Compound; Symmetry; Case; Theory; Remark; Enthalpy of formation [eV atom⁻¹]; expt.
ordered AgAl0.5Ga0.5Se2; I-4; -; PET-OMAD-S+D3(BJ) (machine-learned potential); -; -0.41; -
SnWO5; Pm; -; PBEsol; -; -1.83; -
CsSr4; R-3m; -; PET-OMAD-S (machine-learned potential); -; 0.06; -
β-PbO; Pbcm; initially orthorhombic Pca2_1; optB88-vdW; -; -1.26; formation enthalpy -217.3 kJ/mol (at 298 K)
Lu2HgS4; Fd-3m; -; LAK; doubtful: it includes the strain energy of another functional's geometry; -1.74; -
Bi2InGaO6; P-6m2; -; RPBE; doubtful: it includes the strain energy of another functional's geometry; -1.21; -
HfMoSe4; -; isolated sheet; LDA; doubtful: it includes the strain energy of another functional's geometry; -0.80; -
TiGeC2; P3m1; -; PBEsol; -; 0.21; -
TaInS2; P63/mmc; -; r2SCAN; -; -1.01; -
Cu2ScGaO4; P-3m1; -; MACE-MPA-0 (machine-learned potential); -; -1.97; -
ScBiAl2O6; P4/mmm; -; PBEsol; -; -2.56; -
ordered In0.5Ga0.5As; Cm; -; PBE; doubtful: it includes the strain energy of another functional's geometry; -0.25; -
TaMo2S3Se3; P3m1; -; LAK; doubtful: it includes the strain energy of another functional's geometry; -0.82; -
Sc2Ni2SnS; R3m; -; PET-OMat-S (machine-learned potential); -; -0.76; -
InAl2AsBi2; Cm; -; PBEsol; doubtful: it includes the strain energy of another functional's geometry; -0.02; -
ordered Zr0.5Hf0.5Si; Pmmn; -; PBEsol; -; -0.59; -
ordered CdS0.5Se0.5; P3m1; -; PET-OMat-S (machine-learned potential); -; -0.63; -
Sn2AsF; Pmn21; -; rev-vdW-DF2; -; -0.82; -
Nb2MoVS8; Pm; -; revTPSS; doubtful: it includes the strain energy of another functional's geometry; -0.71; -
ordered Ga0.75Al0.25N; Cm; Cm-ordered, unlike-pair fraction 29%; revPBE; doubtful: it includes the strain energy of another functional's geometry; -0.72; -
ZrMoSi4; Cmme; -; r2SCAN; -; -0.34; -
NaLaTa2O6; P4/mmm; -; PBEsol; -; -2.85; -
CdCl2; -; isolated sheet; PBEsol; -; -1.15; -
Ca3SeTe2; P-6m2; -; PET-OMat-S (machine-learned potential); -; -1.69; -
GeSiCSn; Pmm2; -; PBEsol; -; 0.42; -
EuPd2Sn2; P4/nmm; -; PBE+U; -; -0.71; -
RbCuMnN2; P-4m2; -; SevenNet-l3i5 (machine-learned potential); -; -0.02; -
Pb6S3SeTe2; C2/m; -; PBE; -; -0.49; -
ZrWC2; P-6m2; -; PW91; doubtful: it includes the strain energy of another functional's geometry; -0.16; -
LiW6Se8; R-3; -; PET-OMAD-S (machine-learned potential); -; -0.45; -
L12 PdNi3; -; -; MACE-MPA-0 (machine-learned potential); -; 0.04; -
Pb2SnTiO6; Pm; -; r2SCAN; doubtful: it includes the strain energy of another functional's geometry; -2.08; -